DFT results

Within DFT-LDA, NiTi7Si8 [Pm, no. 6] ((001) in-plane biaxial strain of -2.4%) is found to have a N(E) within ~0.4 eV of EF of 0.544 states/eV per atom.
Within SevenNet-0 (machine-learned potential), Hf4N3 [I4/mmm, no. 139] is found to have a formation energy of -1.55 eV per atom.
Zn5STe4 [R3m, no. 160] was studied in PET-OMat-S (machine-learned potential), where its formation energy equals -0.50 eV per atom.
In the lab, unstrained ZrO2 (tetragonal, P42/nmc) shows a band gap of 5.8 eV. tetragonal zirconia ((001) in-plane biaxial strain of +3%) was studied in AM05, where its calculated E_gap equals 3.39 eV.
Within PET-OMat-S (machine-learned potential), monoclinic sodium hexafluoroscandate ((001) in-plane biaxial strain of -1%) is found to have an E_strained − E_unstrained of 0.755 meV per atom and an average in-plane normal stress (+ tensile, − compressive) of -0.877 GPa.
potassium hexabromotellurate [Fm-3m, no. 225] (under 2 GPa pressure) was studied in SCAN, where its harmonic mean of the directional hole effective masses equals 0.980 m_0.
Within DFT (PBE), NbTaLi2O6 [R-3, no. 148] ((10-10) in-plane biaxial strain of -1%) is found to have a volume of 10.7 Å³ per atom.
Within r2SCAN meta-GGA, MoW2Si6 [C222, no. 21] ((001) in-plane biaxial strain of -1%) is found to have an E_strained − E_unstrained of 3.843 meV per atom and an average in-plane normal stress (+ tensile, − compressive) of -4.724 GPa.
Experiment gives La2O3 (P-3m1) a band gap of 6.0 eV (indirect, approximate). hexagonal lanthanum oxide [P-3m1, no. 164] was studied in HSE06@PBE, where its calculated E_gap equals 5.72 eV.
Within revTPSS, MoNbO5 [I4mm, no. 107] is found to have a N(E) within ~0.2 eV of EF of 0.279 states/eV per atom.
GeBi4Te7 [P-3m1] (at 4 GPa) was studied in vdW-DF2, where its volume equals 34.7 Å³ per atom.
Within DFT (PBEsol), W3HfS4O4 [Cmmm, no. 65] is found to have a calculated E_gap of 0.00 eV.
27R-SiC [R3m] (+2% uniaxial strain along [1-100]) was studied in MACE-MPA-0 (machine-learned potential), where its E_strained − E_unstrained equals 5.406 meV per atom and its uniaxial tensile stress (negative in compression) equals 8.254 GPa.
Within CHGNet 0.3.0+D3(BJ) (machine-learned potential), Mo2W2SSe7 [Cm, no. 8] ((100) in-plane biaxial strain of -0.75%) is found to have an E_strained − E_unstrained of 1.512 meV per atom and an average in-plane normal stress (+ tensile, − compressive) of -1.673 GPa.
Within DFT (PBE), FeGaBa2O4F2 [I4/mmm, no. 139] is found to have a volume of 13.7 Å³ per atom.
Within EAM (force field), Ni7Co2Fe2Cu [P-4m2, no. 115] (shear strain of +1.12% between the [110] and [001] directions) is found to have an E_strained − E_unstrained of 0.495 meV per atom and a shear component of the stress tensor of 1.270 GPa.
Within Stillinger-Weber (force field), Cd2Zn6S7Se [Cm] (-0.75% biaxial strain in the (010) plane) is found to have a volume of 21.3 Å³ per atom.
Within DFT (PBE), PbLi2PSb [P4mm, no. 99] (with the lattice vectors of Li2PbPAs) is found to have a calculated E_gap of 0.00 eV.
Within PET-OMAD-S (machine-learned potential), SnAlZr4 [P-6m2, no. 187] is found to have a formation energy of -0.46 eV per atom.
AlAuS2 [C2/m, no. 12] was studied in MACE-MPA-0 (machine-learned potential), where its volume equals 18.2 Å³ per atom.
In experiments on unstrained TiO2 (rutile, P42/mnm), the density is 4.3 g/cm³ (specific gravity). titanium dioxide [P6222, no. 180] ((10-10) in-plane biaxial strain of +2%) was studied in DFT (PBE), where its lattice parameter c equals 6.451 angstrom, its crystallographic density Dx equals 2.164 g/cm^3, its mean NN distance equals 1.827 angstrom, its shortest bond length from O to its first coordination sphere equals 1.824 angstrom, its longest O bond length in the first coordination shell equals 1.835 angstrom and its εzz (z normal to the (10-10) plane) equals -2.607 %.
In the lab, Ge (P43212) shows a volume of 20.45 Å³/atom (diffraction). Within PET-OMAD-S (machine-learned potential), germanium [P43212, no. 96] is found to have a volume of 20.2 Å³ per atom.
CoAgP4 [P21/c] (on the lattice of CoAgAs4) was studied in SCAN, where its N(E) within ~0.4 eV of EF equals 0.447 states/eV per atom.
Mo2WTiSe6Te2 [Cm, no. 8] ((100) in-plane biaxial strain of -1%) was studied in PBE+D3(BJ), where its N(E) within ~0.4 eV of EF equals 0.381 states/eV per atom, its E_strained − E_unstrained equals 2.411 meV per atom and its average in-plane normal stress (+ tensile, − compressive) equals -1.745 GPa.